Computed values

- monoclinic LiNiP2O7 (No. 5): AM05 average DOS within approximately ±0.4 eV of the Fermi level 0.318 states/eV per atom, spin polarization P close to the Fermi level 6.24 %, highest spin magnetic moment among all atomic sites 0.795 μ_B
- hexagonal ZrFe6Ge6 (No. 191), +4.5% shear strain between [1-100] and [11-20]: LDA average DOS within approximately ±0.4 eV of the Fermi level 1.022 states/eV per atom, spin polarization P close to the Fermi level -35.68 %, highest spin magnetic moment among all atomic sites 1.480 μ_B; vs measured: unstrained ZrFe6Ge6 (P6/mmm): ordered moment = 1.96 μB (for Fe, 2 K, powder neutron diffraction)
- orthorhombic SbVTe4 (No. 31), -3% biaxial strain in the (001) plane: LDA average DOS within approximately ±0.4 eV of the Fermi level 0.685 states/eV per atom
- orthorhombic RuCoIrTiSi8 (No. 25), on the lattice of RuCoIrNiSi8: PBE average DOS within approximately ±0.4 eV of the Fermi level 0.397 states/eV per atom
- monoclinic RuCuAl4 (No. 11), -1.5% uniaxial strain along [001]: r2SCAN average DOS within approximately ±0.4 eV of the Fermi level 0.385 states/eV per atom
- hexagonal LiCo2 (No. 194), no spin: LDA (remark: doubtful) average DOS within approximately ±0.4 eV of the Fermi level 1.572 states/eV per atom
- NbV3S8 (C2/m): LDA average DOS within approximately ±0.4 eV of the Fermi level 0.706 states/eV per atom, spin polarization P close to the Fermi level 11.82 %, highest spin magnetic moment among all atomic sites 0.571 μ_B
- orthorhombic Ta2WMoS8 (No. 25), +2.4% uniaxial strain along [100]: PBE average DOS within approximately ±0.4 eV of the Fermi level 0.405 states/eV per atom
- Ta3HfC2 (P63/mmc): PBE average DOS within approximately ±0.4 eV of the Fermi level 0.578 states/eV per atom
- Fe3CoPt3Ni5 (Pmm2), +3% biaxial strain in the (001) plane: r2SCAN average DOS within approximately ±0.4 eV of the Fermi level 0.610 states/eV per atom, spin polarization P close to the Fermi level -54.68 %, highest spin magnetic moment among all atomic sites 3.293 μ_B
- orthorhombic MnFe2Pd4Pt5 (No. 25), +2% uniaxial strain along [010]: PBE average DOS within approximately ±0.4 eV of the Fermi level 0.886 states/eV per atom, spin polarization P close to the Fermi level -21.32 %, highest spin magnetic moment among all atomic sites 3.802 μ_B
- trigonal ordered Sb2Se0.5S0.5 (No. 164), on the lattice of Bi4SeS: r²SCAN+D3(BJ) (remark: doubtful) average DOS within approximately ±0.4 eV of the Fermi level 0.431 states/eV per atom
- trigonal Al3Ga3N4As2 (No. 156), +0.8% biaxial strain in the (0001) plane: PBEsol average DOS within approximately ±0.4 eV of the Fermi level 0.132 states/eV per atom, E_strain 0.994 meV atom⁻¹, average in-plane stress (σxx + σyy)/2 (tensile > 0) 1.652 GPa
- Zr3TiZn8 (R3m), +1.5% uniaxial strain along [0001]: LDA average DOS within approximately ±0.4 eV of the Fermi level 1.015 states/eV per atom
- monoclinic ordered Si0.5Ge2.5Sb4 (No. 6): PBE average DOS within approximately ±0.4 eV of the Fermi level 0.364 states/eV per atom
- cubic AgO2 (No. 227), on the lattice of CuO2: r2SCAN (remark: doubtful) average DOS within approximately ±0.4 eV of the Fermi level 1.019 states/eV per atom